ordered Hg0.5Zn0.5Te (R3m, rhombohedral), aluminum at the zinc position (Al_Zn), site fraction 1/7 by r²SCAN → cell length a 4.498 angstrom, lattice constant c 22.20 angstrom, doped-site bond distance d_avg, averaged over the 4 nearest neighbours 2.687 angstrom, relative variation of the volume per atom 1.636 %
cristobalite silica (P41212, tetragonal), germanium at the silicon position (Ge_Si), site fraction 1/8 by LDA → cell length a 4.942 angstrom, lattice constant c 6.864 angstrom, doped-site bond distance d_avg, averaged over the 4 nearest neighbours 1.728 angstrom, relative variation of the volume per atom -0.892 %
InGa2PAs2 (P3m1, trigonal) by GGA-PBE → cell length a 4.109 angstrom, lattice constant c 10.12 angstrom
titanium diantimonide, (101)-oriented film, ~11 Å thick by GGA-PBEsol → cell length a 6.638 angstrom, b-axis lattice constant 8.754 angstrom, mean distance to the closest neighbouring atom 2.791 angstrom, vertical height h between the lowest and highest atoms 9.401 angstrom
LiSbSn2O6 (R3, rhombohedral) by GGA-PBE → cell length a 5.631 angstrom, lattice constant c 14.17 angstrom, density 5.915 g/cc, mean distance to the closest neighbouring atom 2.094 angstrom, average distance from Sn to its 6 nearest neighbors 2.110 angstrom
LaYAl2O6 (Imm2, orthorhombic), strontium at the lanthanum position (Sr_La), site fraction 1/4 by GGA-PBEsol → cell length a 5.280 angstrom, b-axis lattice constant 7.474 angstrom, lattice constant c 5.320 angstrom, doped-site bond distance d_avg, averaged over the 12 nearest neighbours 2.693 angstrom, relative variation of the volume per atom -0.084 %
hcp aluminum (P63/mmc, hexagonal) by GGA-PBEsol → cell length a 2.845 angstrom, lattice constant c 4.672 angstrom, density 2.737 g/cc, mean distance to the closest neighbouring atom 2.845 angstrom, average distance from Al to its 12 nearest neighbors 2.850 angstrom; vs experiment: Al (phase not stated): density = 2.7 g/cm³ (4.2 K, 99.7% purity)
Ti2CrN3 (P-3m1) by GGA-PBEsol → cell length a 2.970 angstrom, lattice constant c 7.059 angstrom
Ba2PbHfO6 (P4/mmm), F substituting for O (next to 1 Hf and 1 Pb), 1 in 24 by GGA-PBE → cell length a 6.093 angstrom, lattice constant c 4.273 angstrom, doped-site bond distance d_avg, averaged over the 2 nearest neighbours 2.301 angstrom, relative variation of the volume per atom 2.051 %
silicon, phosphorus substitutional (P_Si), site fraction 1/32 by GGA-PBE → cell length a 5.453 angstrom, doped-site bond distance d_avg, averaged over the 4 nearest neighbours 2.350 angstrom, relative variation of the volume per atom -0.860 %
TiHfCN (I-4m2), V substituting for Ti, 1 in 8 by r²SCAN → cell length a 4.439 angstrom, lattice constant c 8.910 angstrom, doped-site bond distance d_avg, averaged over the 6 nearest neighbours 2.227 angstrom, relative variation of the volume per atom -0.475 %
PtNi3Al4 (P4/mmm) by GGA-PBE → cell length a 2.930 angstrom, lattice constant c 11.90 angstrom
Cs4F2ICl (P4/m, tetragonal), tellurium at the chlorine position (Te_Cl), site fraction 1/4 by GGA-PBEsol → cell length a 8.503 angstrom, lattice constant c 4.019 angstrom, doped-site bond distance d_avg, averaged over the 8 nearest neighbours 3.773 angstrom, relative variation of the volume per atom 3.966 %
SbTe (P-3m1, trigonal), chlorine at the tellurium position (Cl_Te) (site 3 of 3), site fraction 1/18 by PBE+D3(BJ) → cell length a 4.289 angstrom, lattice constant c 23.33 angstrom, doped-site bond distance d_avg, averaged over the 6 nearest neighbours 3.238 angstrom, relative variation of the volume per atom -0.247 %
PZT 50/50 (I4mm, tetragonal) by GGA-PBE → cell length a 5.670 angstrom, lattice constant c 8.866 angstrom
HfMoC2 (P-3m1, trigonal), niobium at the hafnium position (Nb_Hf), site fraction 1/9 by GGA-PBE → cell length a 3.140 angstrom, lattice constant c 5.556 angstrom, doped-site bond distance d_avg, averaged over the 6 nearest neighbours 2.308 angstrom, relative variation of the volume per atom -0.696 %
Ba2CuO3, (001) film, about 13 Å thick (on the ordered crystal's own axes) by GGA-PBEsol → cell length a 3.784 angstrom, b-axis lattice constant 4.097 angstrom, mean distance to the closest neighbouring atom 2.181 angstrom, vertical height h between the lowest and highest atoms 10.29 angstrom
ordered Ta1.5Nb0.5O5 (Cm, monoclinic) by GGA-PBE → cell length a 7.736 angstrom, b-axis lattice constant 7.775 angstrom, lattice constant c 6.856 angstrom
Ca2Cd2AlAs (P-6, hexagonal), lead at the arsenic position (Pb_As) (next to 3 Ca and 6 Cd), site fraction 1/6 by GGA-PBEsol → cell length a 7.455 angstrom, lattice constant c 8.752 angstrom, doped-site bond distance d_avg, averaged over the 9 nearest neighbours 3.087 angstrom, relative variation of the volume per atom 1.257 %
Sn2Si3C4Ge (Cm, monoclinic) by r²SCAN → cell length a 5.920 angstrom, b-axis lattice constant 3.420 angstrom, lattice constant c 14.45 angstrom
ordered Sb2Se0.5S2.5 (P21/m, monoclinic), phosphorus at the selenium position (P_Se), site fraction 1/4 by GGA-PBEsol → cell length a 10.83 angstrom, b-axis lattice constant 3.841 angstrom, lattice constant c 11.47 angstrom, doped-site bond distance d_avg, averaged over the 3 nearest neighbours 2.594 angstrom, relative variation of the volume per atom -0.906 %
Be3Mn (Pm-3m, cubic) by GGA-PBEsol → cell length a 3.224 angstrom, density 4.064 g/cc, mean distance to the closest neighbouring atom 2.279 angstrom, minimum nearest-neighbour distance 2.279 angstrom
Sr3Hg2 (P4/mbm, tetragonal) by GGA-PBE → cell length a 9.112 angstrom, lattice constant c 4.492 angstrom; vs experiment: a = 8.883, c = 4.553 Å (crystal structure refinement)
α-GaPO4 (P3121) by GGA-PBE → cell length a 5.010 angstrom, lattice constant c 11.26 angstrom, density 3.353 g/cc, mean distance to the closest neighbouring atom 1.596 angstrom, average distance from Ga to its 4 nearest neighbors 1.844 angstrom; vs experiment: a = 4.901, c = 11.048 Å (α-quartz homeotype, single crystal, 298 K), density = 3.57 g/cm³ (α-quartz homeotype, single crystal, 298 K)